crystal & space group & system & method & result & observed \\
\hline
BaPr2NiO5 & Immm & - & r2SCAN+U+rVV10 & volume 15.0 Å^3/atom & volume = 14.85 Å³/atom (diffraction) \\
Ag2ZnSiTe4 & I-4 & temperature: 300, carriers: electrons, doping: 19 & DFT (r2SCAN) & AMSET n-type PF_best/PF_worst at 300 K and the optimal doping for the best axis 1.6; peak n-type ZT at 300 K with an assumed lattice thermal conductivity 0.24; deformation potential Ξ of the conduction band 5.6 eV; electronic dielectric constant supplied to AMSET 9.3 & - \\
B2 TiRe & - & (221) surface & DFT (r2SCAN) & electron work function 4.21 eV & - \\
monoclinic CuAlTeS & Cc & - & DFT (r2SCAN) & computed bandgap 1.83 eV & - \\
hexagonal Sc2GeN & P63/mmc & - & r2SCAN+rVV10 & total magnetic moment per atom 0.00 Bohr magnetons per atom & - \\
rhombohedral Mg3In2S6 & R3 & - & r2SCAN+rVV10 & volume 24.4 Å^3/atom & - \\
monoclinic Ba3PdZn2 & C2/m & (100) surface & DFT (r2SCAN) & surface energy per unit area 0.25 J m⁻² & - \\
AgCu2TaSe4 & P-42m & (100) surface & DFT (r2SCAN) & surface energy per unit area 0.42 J m⁻² & - \\
triclinic Gd2V2O7 & P-1 & - & r2SCAN+U & ΔEf -3.12 eV per atom & - \\
triclinic Ba2As2O7 & P-1 & - & DFT (r2SCAN) & total magnetic moment per atom 0.00 Bohr magnetons per atom & - \\
orthorhombic Sr2CaP2 & Cmc21 & - & DD-RSH-CAM with spin-orbit coupling & computed bandgap 2.43 eV & - \\
orthorhombic Ba2Nd2Fe4O11 & Cmmm & (110) surface & the study of adsorption in HSE06+D4 (starting from r2SCAN's structures) & E_ads of OH (HSE06+D4) 0.17 eV & - \\
cinnabar (HgS) & P3221 & - & DFT (r2SCAN) & r2SCAN electronic dielectric constant 7.63 & electronic permittivity = 6.25 (α, in the basal plane) \\
monoclinic Ca2V2O7 & C2/m & - & hybrid DFT (HSE06) & total magnetic moment per atom 0.00 Bohr magnetons per atom & - \\
monoclinic InGa2AlO6 & C2/c & - & G₀W₀@r2SCAN & computed fundamental band gap from G₀W₀ 4.61 eV & - \\
orthorhombic Sc4NiGe8 & Pmm2 & - & DFT (r2SCAN) & average vacancy-set energy 0.77 eV & - \\